First-principles data

[MACE-MPA-0 (machine-learned potential)] Na2LaRuO6 (Fm-3m): enthalpy of formation = -1.77 eV atom⁻¹
[MACE-MPA-0 (machine-learned potential)] CoIr₃ (#139), +2% [001] uniaxial strain, lateral dimensions fixed: elastic strain energy = 9.144 meV per atom, σ (uniaxial, tension positive) = 10.44 GPa
[DFT-r2SCAN] Al₆NiCoPt₂ (#6), under biaxial strain of +1.5% in the (001) plane: near-Fermi-level density of states (DOS, window half-width ≈ 0.2 eV) = 0.305 states/eV per atom, elastic strain energy = 5.965 meV per atom, direction-averaged in-plane stress σ_ip (positive for tension) = 4.309 GPa
[DSH] hexalithium uranate (#166), under biaxial strain of +2% in the (0001) plane: calculated minimum direct band gap = 6.478 eV
[DFT-r2SCAN] HfTiZr2Te8 (C2): near-Fermi-level density of states (DOS, window half-width ≈ 0.4 eV) = 0.332 states/eV per atom
[DFT-PBEsol] NaC₉H₇O₇ (#2), -0.5% [001] uniaxial strain (remark: without LO-TO splitting): ω_max(Γ) = 3357 cm^-1
[DFT (LDA)] Heusler Co₂MnSi: V/N = 10.4 Å^3/atom [measured: volume = 11.09 Å³/atom (diffraction)]
[PET-OMAD-S (machine-learned potential)] Li3MgTl4 (P-4m2): lowest zone-center optical phonon frequency (negative if imaginary) = -40.73 cm^-1
[DFT-HSE06] AuCu3-type Sn₃Gd (remark: not the ground state; doubtful): spin polarization near the Fermi level = -5.53 %
[SOGGA] InSbS₂ (#12): lowest zone-center optical phonon frequency (negative if imaginary) = -52.83 cm^-1
[DFT-PBEsol] Co₂FeTi₂ (#71), -1% [001] uniaxial strain: cell parameter a = 3.897 Å, cell length b = 4.682 Å, c-axis length = 6.952 Å, theoretical density = 7.055 g cm⁻³, nearest-neighbor distance averaged over all atoms = 2.310 Å, shortest bond length from Fe to its first coordination sphere = 2.306 Å
[PBEsol+DMFT] Fe₂Cu₂Sr₃O₅S₂ (#139), under biaxial strain of +2% in the (001) plane: largest paramagnetic-state d-shell local moment at long times = 4.657 μ_B, max. instantaneous d moment = 4.689 μ_B
[DFT-r2SCAN] Ge₅Si₇C₄ (#6), +1% [001] uniaxial strain: cell parameter a = 7.085 Å, cell length b = 3.505 Å, c-axis length = 10.70 Å, theoretical density = 4.030 g cm⁻³, nearest-neighbor distance averaged over all atoms = 2.079 Å, shortest bond length from Ge to its first coordination sphere = 2.012 Å
[DFT-r2SCAN] Sr2Ta2O7 (C2/m), on the lattice of Sr2Bi2O7: nearest-neighbor distance averaged over all atoms = 1.996 Å, average distance from the Ta site to its 4 nearest neighbors = 1.885 Å
[PET-OMat-S (machine-learned potential)] BAl₃Sb₂As₂ (#35): V/N = 23.9 Å^3/atom
[EAM (force field)] cobalt metal (#166): c44 = 60.62 GPa, Poisson's ratio from the Hill-averaged bulk and shear moduli = 0.344, aggregate compressional wave velocity V_P = 5.555 km s⁻¹, transverse wave speed c_T in a polycrystalline solid = 2.712 km s⁻¹, elastic Debye temperature θ_D = 406.1 K [measured: Co (P63/mmc): longitudinal speed of sound = 5.73 km/s (polycrystal), transverse speed of sound = 3 km/s, Debye temperature = 460 K (calorimetric, low-temperature limit); Co (α (hexagonal), P63/mmc): Poisson's ratio = 0.32]
[DFT-r2SCAN] KRbCl₂F₁₂ (#148), under biaxial strain of -1% in the (112̄0) plane: V/N = 14.2 Å^3/atom
[DFT-PBEsol] In5GaSb5As (P3m1), -0.75% biaxial strain in the (0001) plane: elastic strain energy = 1.132 meV per atom, direction-averaged in-plane stress σ_ip (positive for tension) = -0.714 GPa
[BEEF-vdW] MnSnS4 (P2/m), no spin: near-Fermi-level density of states (DOS, window half-width ≈ 0.4 eV) = 1.011 states/eV per atom
[DFT-HSE06] Cs2SnBrCl3I2 (Cm): V/N = 39.8 Å^3/atom
[HSE06+BSE] Na6H2ClF3 (Cm): binding energy of the lowest Q = 0 exciton = 0.940 eV, lowest dipole-allowed exciton energy = 4.065 eV, RI at 589 nm (incl. excitons) = 1.710
[DFT-r2SCAN] CaIn2SiO6 (Cc), -2.4% biaxial strain in the (001) plane: calculated minimum direct band gap = 2.880 eV
[SG4] SnTa₂S₆ (#2) (remark: doubtful: it includes the strain energy of another functional's geometry): enthalpy of formation = -0.73 eV atom⁻¹
[DFT-r2SCAN] MgIn2Se4 (I-4): c33 = 45.34 GPa, c44 = 23.58 GPa, Poisson's ratio from the Hill-averaged bulk and shear moduli = 0.276, aggregate compressional wave velocity V_P = 3.309 km s⁻¹, transverse wave speed c_T in a polycrystalline solid = 1.842 km s⁻¹, elastic Debye temperature θ_D = 199.1 K